With r²SCAN, we obtain for KZn2BO3Cl2 (R32) (-0.75% biaxial strain in the (0001) plane) an atomic volume of 20.6 Å^3/atom.

With r²SCAN, we obtain for La3Te2S (C2/m) an atomic volume of 31.1 Å^3/atom.

With PBEsol, we obtain for NbTiSi2 (Pmn21) an atomic volume of 14.8 Å^3/atom.

Calculations on Hf2TiNbGe2 (P-4m2) with PBEsol yield an atomic volume of 17.5 Å^3/atom.

With HISS+SOC, we obtain for Cu3Ni3Sn2 (Fmmm) ((100) plane strained biaxially by +1.5%) (remark: doubtful: it relaxed to a cell whose proportions differ from the given one's by over 8%) an atomic volume of 13.3 Å^3/atom.

Calculations on MgCdSe2 (I-42d) with AM05 yield an atomic volume of 27.5 Å^3/atom.

Calculations on Hg2Cd2Se3Te (Pm) (-0.75% biaxial strain in the (100) plane) with r²SCAN yield an atomic volume of 30.5 Å^3/atom.

With PBEsol+D3(BJ), we obtain for Rb2GaF5 (P4/mmm) an atomic volume of 18.0 Å^3/atom.

With r2SCAN+D3(BJ), we obtain for Sc2Pt3Al (R-3m) an atomic volume of 16.6 Å^3/atom.

With PET-OMAD-S (machine-learned potential), we obtain for ScIn2AlN4 (R-3m) (at 8 GPa) an atomic volume of 10.7 Å^3/atom.

With PBEsol, we obtain for SnSi3 (C2/m) an atomic volume of 23.2 Å^3/atom.

With MACE-MPA-0 (machine-learned potential), we obtain for As2O3 (diarsenic trioxide) (P31c) (external pressure of 2.5 GPa) an atomic volume of 15.3 Å^3/atom. Measurements on As2O3 (P21/c) at ambient pressure find a volume of 16.34 Å³/atom (298 K, diffraction).

With PET-OMAD-S (machine-learned potential), we obtain for chalcopyrite copper gallium selenide (I-42d) (external pressure of 2 GPa) an atomic volume of 20.9 Å^3/atom. In experiments on CuGaSe2 (I-42d) at ambient pressure, the volume is 21.76 Å³/atom (293 K, diffraction).

With PET-OMAD-S (machine-learned potential), we obtain for HfTaNi4Si4 (Cmmm) an atomic volume of 12.9 Å^3/atom.

With HSE06, we obtain for tetragonal yttrium dicarbide (I4/mmm) ((001) plane strained biaxially by -1%) an atomic volume of 13.6 Å^3/atom. Experiment gives unstrained YC2 (I4/mmm) a volume of 13.95 Å³/atom (diffraction).

With PBEsol, we obtain for RbCdCl3 (rubidium cadmium chloride) (P63/mmc) ((10-10) plane strained biaxially by -0.75%) an atomic volume of 28.1 Å^3/atom. Experimentally, unstrained RbCdCl3 (Pnma) has a volume of 26.90 Å³/atom (diffraction).

With HSE06, we obtain for TiTaMnNi (F-43m) ((001) plane strained biaxially by -1%) an atomic volume of 13.6 Å^3/atom.

Calculations on BaMnAs (P4/nmm) with HSEsol (remark: doubtful: it relaxed to a cell whose proportions differ from the given one's by over 8%) yield an atomic volume of 29.8 Å^3/atom.

With PET-MAD-S 1.6 (machine-learned potential), we obtain for trigonal silver fulminate (AgNCO) (R-3) an atomic volume of 16.7 Å^3/atom. In experiments on AgNCO (R-3), the volume is 16.27 Å³/atom (diffraction).

Calculations on TeO3 (tellurium trioxide) (R-3c) with LDA yield an atomic volume of 11.1 Å^3/atom. Experimentally, it has a volume of 11.35 Å³/atom (diffraction).

Calculations on AuSbS2 (Pm) with r2SCAN+D4 yield an atomic volume of 26.5 Å^3/atom.

Calculations on FeCo4Mn (P6/mmm) (+2.4% uniaxial strain parallel to [0001]) with MEAM (force field) yield an atomic volume of 11.5 Å^3/atom.

Calculations on In3Ni2 (Immm) with HSE06 yield an atomic volume of 18.2 Å^3/atom. In the lab, In3Ni2 (P-3m1) shows a volume of 17.65 Å³/atom (diffraction).

Calculations on In3GaPSb3 (R3m) (external pressure of 1 GPa) with HSEsol yield an atomic volume of 29.6 Å^3/atom.